Simulation summary

crystal  space group  case  method  remark  formation energy from the elements [eV/atom]  expt.
TiHfCN  R3m  -  PBEsol  -  -1.44  -
Al2SeS  R3m  two-dimensional (2D) nanosheet, 1 monolayer  PBE+D3(BJ)  -  -0.73  -
TaSiC2  P3m1  -  PBE  -  0.07  -
CdZn3SO3  Pm  -  PBEsol  -  -1.12  -
Pb4SnSe5  I4/mmm  -  PBE  doubtful: it includes the strain energy of another functional's geometry  -0.53  -
HfSi2N4  Cc  -  SevenNet-l3i5 (machine-learned potential)  -  -1.14  -
Al5GaAs6  P31m  -  PET-OMAD-S (machine-learned potential)  -  -0.41  -
Sr2CaPbO  P4/mmm  -  WC  -  -1.67  -
tetragonal SnO  -  -  LDA  doubtful: it includes the strain energy of another functional's geometry  -1.52  formation enthalpy = -68.4 kcal/mol (single crystal, 298 K)
Fe8Co4NiPd3  Pmm2  -  PET-OMat-S (machine-learned potential)  -  0.02  -
In3GaPSb3  Pmm2  -  PBEsol  -  -0.10  -
Ti2N2O  Cmc21  -  PW91  doubtful: it includes the strain energy of another functional's geometry  -1.91  -
Ti2NbVN4  Pmmm  -  r2SCAN+rVV10  doubtful: it includes the strain energy of another functional's geometry  -1.64  -
C40 NbSi2  -  -  revPBE  doubtful: it includes the strain energy of another functional's geometry  -0.53  formation enthalpy = -138.1 kJ/mol (hexagonal, 298 K)
PbCaO2  Pmma  -  PBE  -  -1.89  -
Pb6C4SnGe  C2  -  PBE  -  1.15  -
Si3CGe2  P3m1  -  PBE  doubtful: it includes the strain energy of another functional's geometry  0.36  -
LaScNb2O8  I-4  -  r2SCAN  -  -3.38  -
cotunnite HfO2  Pnma  -  PBE  -  -3.43  HfO2 (phase not stated): formation enthalpy = -1113.5 kJ/mol (298 K)
ZnWO4  P2/c  -  WC  doubtful: it includes the strain energy of another functional's geometry  -1.97  formation enthalpy = -293 kcal/mol (298 K)
CsNiCl3-type CsCdBr3  -  -  revPBE  doubtful: it includes the strain energy of another functional's geometry  -1.43  formation enthalpy = -743 kJ/mol (powder, 298.1 K, solution calorimetry)
WVS2Se2  P3m1  -  rev-vdW-DF2  -  -0.82  -
LiAgBa2F6  Fm-3m  -  PW91  -  -2.96  -
Cs2CdCl2F2  I4/mmm  -  LDA  doubtful: it includes the strain energy of another functional's geometry  -2.14  -
W3MoTe7Se  Pm  -  MACE-MPA-0 (machine-learned potential)  doubtful: it includes the strain energy of another functional's geometry  -0.17  -
Ag5HgSn2  Pm  -  PET-OMat-S (machine-learned potential)  -  0.02  -
AlB3N4  P-6m2  -  SCAN  doubtful: it includes the strain energy of another functional's geometry  -0.76  -
LiBeP  P4/nmm  -  PBE  -  -0.60  -
Sn2S3Se  Pm  two-dimensional (2D) nanosheet, 1 monolayer  PBE+D3(BJ)  -  -0.41  -
ThCd3  P6_3/mmc  -  r2SCAN  -  -0.19  -
Ti2GeO6  C2  -  LDA  doubtful: it includes the strain energy of another functional's geometry  -2.73  -
HfTaS2Se2  Pm  two-dimensional (2D) nanosheet, 1 monolayer  PBE+D3(BJ)  -  -1.11  -